DFT results

1. ordered Ge0.25Si0.75O2 (Pmmm), -1.5% uniaxial strain along [001], other dimensions held: SCAN calculated smallest direct gap 4.873 eV
2. c-BN, +1.5% uniaxial strain along [111]: DFT-r2SCAN calculated smallest direct gap 9.079 eV; vs measured: BN (hexagonal layered, P63/mmc): smallest direct gap = 6.36 eV (film, 300 K, photocurrent excitation spectroscopy)
3. AlGa2N3 (P3m1): DFT-r2SCAN bulk modulus 202 GPa
4. BaZrS3 (P63/mmc): DFT-PBE lattice constant a 6.910 Å, lattice constant c 6.254 Å, density 4.170 g/cm³, mean distance to the nearest neighbour 2.742 Å
5. AlBP2, ultrathin sheet: DFT-PBE electron affinity 3.59 eV
6. perovskite KZnF3: MACE-MPA-0 (machine-learned potential) volume 14.2 Å³/atom; vs measured: volume = 13.29 Å³/atom (diffraction)
7. PtNi (R-3m): DFT (LDA) density 16.53 g/cm³, mean distance to the nearest neighbour 2.580 Å, lattice constant a 2.666 Å, lattice constant c 12.43 Å, mean distance from the Pt site to its 12 nearest neighbours 2.623 Å
8. gamma-CuBr (F-43m), +1.6% uniaxial strain along [110]: DFT (LDA) (remark: doubtful: the cell may not be fully relaxed) lowest optical phonon at the zone centre (negative if imaginary) 158.1 cm⁻¹
9. BaCrO2 (P4/mmm), -1% biaxial strain in the (001) plane: DFT-PBE lattice constant a 3.952 Å, lattice constant c 3.958 Å, density 5.947 g/cm³, mean distance to the nearest neighbour 2.181 Å, shortest distance from Ba to its first shell of neighbours 2.796 Å, longest distance from Ba to its first shell of neighbours 2.796 Å
10. elpasolite Cs2NaLaCl6: DFT-r2SCAN calculated smallest direct gap 5.381 eV
11. Janus PtSSe, +0.8% biaxial strain in the (0001) plane: DFT (LDA) (remark: doubtful) density of states within about 0.2 eV of the Fermi level 0.157 states/eV per atom
12. Al2InGaO6 (R3), +1.6% uniaxial strain along [11-20]: DFT-PBE calculated smallest direct gap 3.046 eV
13. SbTaC2 (P63mc): PBE+D3(BJ) lattice constant a 3.375 Å, lattice constant c 14.34 Å, density 7.673 g/cm³, mean distance to the nearest neighbour 2.099 Å
14. Ag2O (Fm-3m): DFT-HSE06 calculated band gap 0.00 eV; vs measured: Ag2O (Pn-3m): band gap = 1.4 eV (direct, approximate)
15. rock-salt SiC: DFT-PBEsol density 4.066 g/cm³, mean distance to the nearest neighbour 2.016 Å, lattice constant a 4.031 Å, shortest distance from Si to another atom 2.016 Å; vs measured: SiC (α (hexagonal), P63mc): density = 3.217 g/cm³
16. Ta2O5 (Cmmm): SevenNet-0 (machine-learned potential) energy relative to the I4/mmm structure -104.4 meV/atom